DFT results

According to diffusion Monte Carlo on cohesion (with LDA's fixed nodes, against r2SCAN), C5A3 (Al6Ca5O14) has a change in cohesive energy on going from DFT to diffusion QMC of -0.04 eV/atom.
At the HSE06+D3 level, Na2PtSe2 (Cmc21) shows a theoretical min. direct gap of 2.47 eV, a mass per unit volume of 6.38 g/cc and an energy above the convex hull of competing phases of -47 meV atom⁻¹.
According to r2SCAN, the (210) cubic intermetallic Hf2CoIn surface (Fm-3m) has a surface energy γ of 1.84 J/m².
According to r2SCAN, orthorhombic intermetallic Sc5Bi3 (Pnma) has a bulk modulus B of 69 GPa.
According to r2SCAN, orthorhombic LiFeF3 (lithium iron fluoride) (Cmc2_1) has a mass per unit volume of 3.60 g/cc, an energy above the convex hull of competing phases of 47 meV atom⁻¹ and a cohesive energy of 4.44 eV/atom.
At the r2SCAN+rVV10 level, Mg3SiO4F2 (Pnma) shows a formation enthalpy of -3.36 eV/atom.
According to r2SCAN, the (311) surface of zinc-blende BP (F-43m) (remark: may be polar) has a surface energy γ of 2.20 J/m².
According to r2SCAN, monoclinic Fe9Ge (iron germanide) (C2/m) has a mass per unit volume of 8.09 g/cc, an energy above the convex hull of competing phases of -8 meV atom⁻¹, a cohesive energy of 4.64 eV/atom and an electronic DOS g(E_F) of 0.42 per eV per atom. Measurements on Fe0.9Ge0.1 (α solid solution, Im-3m) find a density of 7.97 g/cm³ (heat treated at 1000 C).
At the HSE06 level, orthorhombic Al2MgN4Si (Pmn2_1) shows a theoretical min. direct gap of 5.82 eV.
According to r2SCAN, Ga2SnTe (I-42d) has a mass per unit volume of 5.35 g/cc, an energy above the convex hull of competing phases of 36 meV atom⁻¹ and a cohesive energy of 2.99 eV/atom.
According to r2SCAN, alpha-B2O3 (P3_121) has an atomic volume of 9.2 Å³ per atom. Measurements on B2O3 (P3121) find a volume of 9.05 Å³/atom (diffraction).
At the r2SCAN+rVV10 level, Hg2Cd2ZnTe5 (I-4m2) shows an atomic volume of 33.3 Å³ per atom.